DFT results

compound  symmetry  functional  remark  result  experimental value
ScBi2AlO6  R3  MACE-MPA-0 (machine-learned potential)  doubtful: it relaxed to a cell whose proportions differ from the given one's by over 8%  single-crystal elastic constant C44 4.88 GPa; Poisson's ratio ν_H in the Hill approximation 0.223  -
CHfSiTa  R3m, no. 160  PET-OMat-S (machine-learned potential)  -  single-crystal elastic constant C44 22.55 GPa; Poisson's ratio ν_H in the Hill approximation 0.387; longitudinal sound speed in the polycrystalline material 4.595 km s⁻¹; polycrystalline shear wave velocity 1.974 km s⁻¹; elastic-constant Debye temperature T_D 270.4 K  -
MoO6TaV2  R3, no. 146  CHGNet 0.3.0 (machine-learned potential)  doubtful: it relaxed to a cell whose proportions differ from the given one's by over 8%  single-crystal elastic constant C44 34.66 GPa; Poisson's ratio ν_H in the Hill approximation 0.371; longitudinal sound speed in the polycrystalline material 4.630 km s⁻¹; polycrystalline shear wave velocity 2.098 km s⁻¹; elastic-constant Debye temperature T_D 307.3 K  -
GeMoSi  I4mm, no. 107  PET-OMat-S (machine-learned potential)  -  single-crystal elastic constant C44 146.3 GPa; Poisson's ratio ν_H in the Hill approximation 0.183; longitudinal sound speed in the polycrystalline material 6.938 km s⁻¹; polycrystalline shear wave velocity 4.321 km s⁻¹; elastic-constant Debye temperature T_D 582.2 K  -
ordered Sn0.25Si0.75  P3m1, no. 156  PET-OMat-S (machine-learned potential)  -  single-crystal elastic constant C44 36.86 GPa  -
alpha-gallium(III) nitride  -  GFN1-xTB (tight binding)  -  single-crystal elastic constant C44 42.47 GPa; Poisson's ratio ν_H in the Hill approximation 0.271; theoretical Vickers hardness (H_v, empirical model) 7.992 GPa; longitudinal sound speed in the polycrystalline material 5.601 km s⁻¹; polycrystalline shear wave velocity 3.141 km s⁻¹; elastic-constant Debye temperature T_D 443.1 K  C44 = 105 GPa (wurtzite, single crystal, bulk), Poisson's ratio = 0.23 (biaxial strain, survey of literature data, x-ray lattice strain), Knoop hardness = 10.8 GPa (wurtzite, 300 K), longitudinal speed of sound = 7.8 km/s (from the single-crystal elastic constants), transverse speed of sound = 4.444 km/s (single crystal, average of measured single-crystal elastic constants), Debye temperature = 600 K (wurtzite)
La3BiO4Cl4  I4mm  MACE-MPA-0 (machine-learned potential)  -  single-crystal elastic constant C44 17.92 GPa; Poisson's ratio ν_H in the Hill approximation 0.321; longitudinal sound speed in the polycrystalline material 3.966 km s⁻¹; polycrystalline shear wave velocity 2.034 km s⁻¹; elastic-constant Debye temperature T_D 250.9 K  -
CSi3Sn4  P3m1, no. 156  SevenNet-l3i5 (machine-learned potential)  -  single-crystal elastic constant C44 22.30 GPa; Poisson's ratio ν_H in the Hill approximation 0.308; theoretical Vickers hardness (H_v, empirical model) 3.762 GPa; longitudinal sound speed in the polycrystalline material 4.355 km s⁻¹; polycrystalline shear wave velocity 2.294 km s⁻¹; elastic-constant Debye temperature T_D 261.0 K  -
Al2CaO6Zr  P4/mmm, no. 123  SevenNet-0 (machine-learned potential)  -  single-crystal elastic constant C44 110.2 GPa; Poisson's ratio ν_H in the Hill approximation 0.261; longitudinal sound speed in the polycrystalline material 8.699 km s⁻¹; polycrystalline shear wave velocity 4.944 km s⁻¹; elastic-constant Debye temperature T_D 758.1 K  -
Co2NiPt  P4/mmm, no. 123  SevenNet-l3i5 (machine-learned potential)  -  single-crystal elastic constant C44 113.3 GPa; Poisson's ratio ν_H in the Hill approximation 0.314; longitudinal sound speed in the polycrystalline material 5.289 km s⁻¹; polycrystalline shear wave velocity 2.753 km s⁻¹; elastic-constant Debye temperature T_D 398.5 K  -
TaZr  P-3m1, no. 164  EAM (force field)  doubtful: it relaxed to a cell whose proportions differ from the given one's by over 8%  single-crystal elastic constant C44 25.60 GPa; Poisson's ratio ν_H in the Hill approximation 0.420  -
Ba4NaOSb3  I4/mcm, no. 140  MACE-MPA-0+D3(BJ) (machine-learned potential)  -  single-crystal elastic constant C44 21.21 GPa; Poisson's ratio ν_H in the Hill approximation 0.246; longitudinal sound speed in the polycrystalline material 3.189 km s⁻¹; polycrystalline shear wave velocity 1.851 km s⁻¹; elastic-constant Debye temperature T_D 189.9 K  -
MnO6PdTi2  R3, no. 146  PET-OMat-S (machine-learned potential)  -  single-crystal elastic constant C44 54.75 GPa; Poisson's ratio ν_H in the Hill approximation 0.333; longitudinal sound speed in the polycrystalline material 6.828 km s⁻¹; polycrystalline shear wave velocity 3.414 km s⁻¹; elastic-constant Debye temperature T_D 506.5 K  -
tin  I4/mmm, no. 139  MACE-MPA-0+D3(BJ) (machine-learned potential)  -  single-crystal elastic constant C44 17.14 GPa; Poisson's ratio ν_H in the Hill approximation 0.371; theoretical Vickers hardness (H_v, empirical model) 1.685 GPa; longitudinal sound speed in the polycrystalline material 3.165 km s⁻¹; polycrystalline shear wave velocity 1.433 km s⁻¹; elastic-constant Debye temperature T_D 145.3 K  Sn (I41/amd): Vickers hardness = 5 kgf/mm² (typical value), longitudinal speed of sound = 3380 m/s, or 3.38 km/s (293 K), transverse speed of sound = 1.67 km/s (298 K); Sn (phase not stated): Debye temperature = 195 K (calorimetric, low-temperature limit); Sn (tetragonal, I41/amd): Poisson's ratio = 0.33 (298 K)
γ-vanadium dihydride  Fm-3m, no. 225  DFT (PBE)  -  single-crystal elastic constant C44 96.28 GPa; Poisson's ratio ν_H in the Hill approximation 0.276; longitudinal sound speed in the polycrystalline material 7.969 km s⁻¹; polycrystalline shear wave velocity 4.436 km s⁻¹; elastic-constant Debye temperature T_D 799.6 K  -
Hf2KLaO6  P4/mmm, no. 123  SevenNet-l3i5 (machine-learned potential)  -  single-crystal elastic constant C44 71.53 GPa; Poisson's ratio ν_H in the Hill approximation 0.274; longitudinal sound speed in the polycrystalline material 6.160 km s⁻¹; polycrystalline shear wave velocity 3.438 km s⁻¹; elastic-constant Debye temperature T_D 472.5 K  -